{"compound": "Tl₃Y₅", "space_group": "P6₃/mcm", "method": "r2SCAN meta-GGA", "formation enthalpy [eV per atom]": -0.47}
{"compound": "CoZn6P4", "space_group": "P-43m", "method": "r2SCAN meta-GGA", "formation enthalpy [eV per atom]": -0.06}
{"compound": "calcite BLuO₃", "space_group": "R3̄c", "method": "HSE06 hybrid DFT", "formation enthalpy [eV per atom]": -3.20}
{"compound": "Cs₂Li₂O₄Pb", "space_group": "P1̄", "method": "r2SCAN meta-GGA", "formation enthalpy [eV per atom]": -1.51}
{"compound": "CsS₂Y", "space_group": "R3m", "method": "HSE06 hybrid DFT", "formation enthalpy [eV per atom]": -2.02}
{"compound": "KSb", "space_group": "P21/c", "method": "r2SCAN meta-GGA", "formation enthalpy [eV per atom]": -0.58, "expt.": "formation enthalpy -82.42 kJ/mol (298.15 K, National Bureau of Standards selected value)"}
{"compound": "AsLi₃Mn₂Te₂", "space_group": "P4/nmm", "method": "r2SCAN+rVV10", "formation enthalpy [eV per atom]": -0.83}
{"compound": "CrMnO₆Sb", "space_group": "P4̄2₁m", "method": "r2SCAN meta-GGA", "formation enthalpy [eV per atom]": -1.95}
{"compound": "ordered Zr₀.₅Ti₀.₅Os", "space_group": "Fm3̄m", "method": "r2SCAN meta-GGA", "formation enthalpy [eV per atom]": -0.65}
{"compound": "In₅Ir₂", "space_group": "I4/mmm", "method": "r2SCAN meta-GGA", "formation enthalpy [eV per atom]": -0.24}
{"compound": "Cs₂O₃Ti", "space_group": "Cmcm", "method": "HSE06 hybrid DFT", "formation enthalpy [eV per atom]": -2.46}
{"compound": "BrGa₂La₂O₇V", "space_group": "P4bm", "method": "r2SCAN+U", "formation enthalpy [eV per atom]": -2.65}
{"compound": "AuKO₂", "space_group": "Cmce", "method": "r2SCAN meta-GGA", "formation enthalpy [eV per atom]": -0.92}
{"compound": "Cl₅CuRb₃", "space_group": "C2/c", "method": "r2SCAN+rVV10", "formation enthalpy [eV per atom]": -1.77}
{"compound": "Fe₄Hf₃LuO₁₂", "space_group": "P1", "method": "r2SCAN+U", "formation enthalpy [eV per atom]": -2.84}
{"compound": "BeO₃Si", "space_group": "Aem2", "method": "r2SCAN0", "formation enthalpy [eV per atom]": -3.06}
{"compound": "GeMn₂O₆Rh", "space_group": "R3", "method": "r2SCAN+U", "formation enthalpy [eV per atom]": -1.72}
{"compound": "Co₄F₁₁", "space_group": "P1", "method": "r2SCAN meta-GGA", "formation enthalpy [eV per atom]": -2.13}
{"compound": "Zn3SnO2N2", "space_group": "Pm", "method": "r2SCAN meta-GGA", "formation enthalpy [eV per atom]": -0.81}
{"compound": "LiMoO₇P₂", "space_group": "P1", "method": "r2SCAN+U", "formation enthalpy [eV per atom]": -2.40}
{"compound": "Ba₂H₆LiNa", "space_group": "R3̄m", "method": "r2SCAN meta-GGA", "formation enthalpy [eV per atom]": -0.53}
{"compound": "O₇STi₂", "space_group": "Pna2₁", "method": "HSE06 hybrid DFT", "formation enthalpy [eV per atom]": -2.44}
{"compound": "Al₃Ca", "space_group": "Pm3̄m", "system": "no spin", "method": "r2SCAN meta-GGA", "formation enthalpy [eV per atom]": -0.14}
{"compound": "Be₂EuSi₂Sr", "space_group": "P3̄m1", "method": "r2SCAN meta-GGA", "formation enthalpy [eV per atom]": -0.39}
{"compound": "Zn2Al2TaN5", "space_group": "Cmc21", "method": "r2SCAN meta-GGA", "formation enthalpy [eV per atom]": -1.04}
{"compound": "Sr3LaMn2O8", "space_group": "Amm2", "method": "r2SCAN+U", "formation enthalpy [eV per atom]": -2.91}
{"compound": "As₂SeTe₂", "space_group": "R3m", "method": "r2SCAN+D4", "formation enthalpy [eV per atom]": 0.00}
{"compound": "I₃La", "space_group": "Cmcm", "method": "r2SCAN+rVV10", "formation enthalpy [eV per atom]": -1.77, "expt.": "formation enthalpy -668.9 kJ/mol, or -1.733 eV/atom (298 K)"}
{"compound": "O₆PdPt₂Rh", "space_group": "Cmmm", "method": "r2SCAN meta-GGA", "formation enthalpy [eV per atom]": -0.58}
{"compound": "Pd3Si", "space_group": "Pnma", "method": "r2SCAN meta-GGA", "formation enthalpy [eV per atom]": -0.61, "expt.": "formation enthalpy -252.3 kJ/mol"}
{"compound": "Cu2TeS3", "space_group": "Cc", "method": "DFT (PBE)", "formation enthalpy [eV per atom]": -0.08}
{"compound": "Hf₈La₅Lu₃O₂₈", "space_group": "R3m", "method": "r2SCANh", "formation enthalpy [eV per atom]": -3.77}